Calculated properties

Compound & Space group & System & experimental value & Method & Remark & Result \\
\hline
Fe$_2$Sb & P4/nmm, No. 129 & - & - & rVV10 & not the ground state & cell volume per atom 15.6 A^3/atom \\
Ti$_5$C$_2$N$_3$ & R$\bar{3}$m, No. 166 & - & - & MACE-MPA-0 (machine-learned potential) & without LO-TO splitting & highest phonon wavenumber at q = 0 (without LO–TO splitting) 646 cm^-1 \\
SnSi$_3$ & P$\bar{4}$m2, No. 115 & - & - & HSE06 & - & computed smallest direct gap 1.036 eV \\
MoReS$_4$ & P$\bar{6}$m2, No. 187 & - & - & rev-vdW-DF2 & - & D(E) averaged from about 0.2 eV below to about 0.2 eV above E$_F$ 0.617 states/eV per atom; DOS spin polarization near E$_F$ 21.48 %; largest atomic spin magnetic moment 0.397 μB \\
InGaAlP$_3$ & Cm, No. 8 & -1.5% uniaxial strain along [010] & - & r²SCAN & - & harmonic mean of the directional hole effective masses 0.285 mₑ; energy difference ΔE with respect to the unstrained lattice 1.873 meV/atom; applied uniaxial stress (σ > 0 for tension) -1.977 GPa \\
Li4H4SeSO10 & P1 & +0.5% uniaxial strain along [100] & - & PBEsol+D3(BJ) & - & computed smallest direct gap 4.250 eV \\
L12 Cu$_3$Au & Pm$\bar{3}$m, No. 221 & - & C11 190.7 GPa (single crystal), C12 135 GPa (L1_2, single crystal, 298 K), C44 66.3 GPa (fcc, single crystal, ordered); Cu3Au (fcc, Fm-3m): Young's modulus 114.74 GPa (polycrystal) & PET-OMat-S (machine-learned potential) & - & Voigt–Reuss–Hill shear modulus 41.56 GPa; Hill Young's modulus E$_H$ 113.5 GPa; C11 173.1 GPa; C12 125.6 GPa; C44 60.42 GPa; ν (Hill average) 0.366 \\
ZrVSe$_2$Te$_2$ & Pm, No. 6 & - & - & PBE+D3(BJ) & - & computed electronic band gap 0.00 eV \\
Er5Co3B & P63/mcm & - & - & PBE & - & cell volume per atom 19.7 A^3/atom \\
chalcopyrite ZnSiP2 & I-42d & - & - & PBEsol & - & cell volume per atom 18.7 A^3/atom \\
Mo3InTe3 & P63/m & +0.5% biaxial strain in the (11-20) plane & - & PET-OMat-S (machine-learned potential) & - & cell volume per atom 26.7 A^3/atom \\
YGaAl$_2$N$_4$ & P3m1, No. 156 & on the lattice of ScGaAl2N4 & - & B3LYP & - & computed electronic band gap 3.53 eV \\
InGaN$_2$ & P$\bar{4}$m2, No. 115 & - & - & revPBE & - & cell volume per atom 14.2 A^3/atom \\
BaMgCd4Sb4 & P2/m & - & - & r²SCAN & - & cell volume per atom 29.9 A^3/atom \\
Ba$_3$ZrTi$_2$O$_9$ & P4/mmm, No. 123 & +3% biaxial strain in the (100) plane, other dimensions held & - & PBEsol & - & average nearest-neighbor distance ⟨d$_{NN}$⟩ 2.191 Å; minimum first-shell coordination distance d$_{min}$ of Ba 2.833 Å; distance from barium to the furthest atom in its first coordination sphere 3.046 Å \\
InVSe$_4$ & P3m1, No. 156 & spins ferromagnetic & - & PBE+D3(BJ) & - & length of lattice vector a 3.494 Å; lattice parameter c 24.43 Å; D$_{calc}$ 6.192 g/cm3; average nearest-neighbor distance ⟨d$_{NN}$⟩ 2.627 Å \\
cubic zirconium(IV) oxide & Fm$\bar{3}$m, No. 225 & at 10 GPa & ZrO2 (monoclinic, P21/c) at ambient pressure: smallest direct gap 5.3 eV (electron energy loss spectroscopy) & PBEsol & - & computed smallest direct gap 3.896 eV \\
Sn$_3$As$_4$ & P6$_3$/m, No. 176 & - & - & PBEsol & - & cell volume per atom 32.6 A^3/atom \\
Nd$_9$Mo$_4$Fe & P6$_3$/mmc, No. 194 & - & - & PBE & - & cell volume per atom 26.2 A^3/atom \\
Ga$_3$Al$_3$N$_5$P & Cm, No. 8 & - & - & PET-OMAD-S (machine-learned potential) & - & cell volume per atom 12.3 A^3/atom \\
WMo & R-3m & - & - & RPBE & - & E$_f$ 0.40 eV atom⁻¹ \\
PbSrHfSnO$_6$ & Pmmm, No. 47 & at 12 GPa & - & PBE & - & average electron effective mass 0.51 mₑ \\
anatase titanium(IV) oxide & I4$_1$/amd, No. 141 & +2.4% biaxial strain in the (001) plane & unstrained TiO2 (anatase, I41/amd): electron mass 1 m_e (approximate) & PBEsol & - & average electron effective mass 0.56 mₑ \\
Fe4Co3Pd & P4/mmm & - & - & PET-OMat-S (machine-learned potential) & - & cell volume per atom 12.2 A^3/atom \\